Compound  Symmetry  Case  Method  Remark  Result  experiment
NiRh2O4  #227  -  SevenNet-l3i5 (machine-learned potential)  not the ground state  minimum optical phonon frequency ω_min at the Γ point (imaginary modes negative) 97.68 cm^-1  -
CuPt-ordered InGaP2  -  (0001) in-plane biaxial strain of -0.75%  mBJ  -  direction-averaged hole mass mh (harmonic mean) 0.278 m₀  -
AuZr2  #139  -  DFT (LDA)  -  mean density of states in a window of roughly ±0.2 eV centred on EF 0.551 states/eV per atom; avg. Fermi velocity vF 4.198 10⁵ m/s  -
NaCoF4  #60  -  PBE+U  -  atomic volume 13.0 Å3/atom  -
Pb2SbVO6  #38  -  DFT-HSE06  -  highest spin magnetic moment among all atomic sites 1.740 μ_B  -
NaFe5F12  Cmmm  -  PBE+U  -  net spin moment 0.28 μB per atom  -
Hf3Nb4C3N4  #8  -  DFT-r2SCAN  -  shortest N–neighbor distance in the first coordination shell 2.170 Å; longest N–neighbour distance in the first coordination sphere 2.354 Å  -
Sc3GaO6  #146  -  DFT-PBEsol  -  formation enthalpy -3.19 eV atom⁻¹  -
NaNdBiI  #123  -  r²SCAN+rVV10  doubtful  mean density of states in a window of roughly ±0.2 eV centred on EF 1.108 states/eV per atom; avg. Fermi velocity vF 1.378 10⁵ m/s; spin polarization around the Fermi energy 84.37 %  -
Cs2CuF6  Fm-3m  -1% uniaxial strain along [111]  vdW-DF-cx  -  mean density of states in a window of roughly ±0.2 eV centred on EF 0.948 states/eV per atom; highest spin magnetic moment among all atomic sites 0.000 μ_B  -
HfZrSe3Te  #156  biaxially strained by +1% in the (0001) plane, cell otherwise fixed  r²SCAN+D3(BJ)  -  average nearest-neighbor distance 2.720 Å; shortest Se–neighbor distance in the first coordination shell 2.660 Å; longest Se–neighbour distance in the first coordination sphere 2.706 Å  -
Si-III  -  (001) in-plane biaxial strain of +2%  PET-OMAD-S (machine-learned potential)  -  atomic volume 18.4 Å3/atom  unstrained Si (Ia-3): volume = 18.26 Å³/atom (diffraction)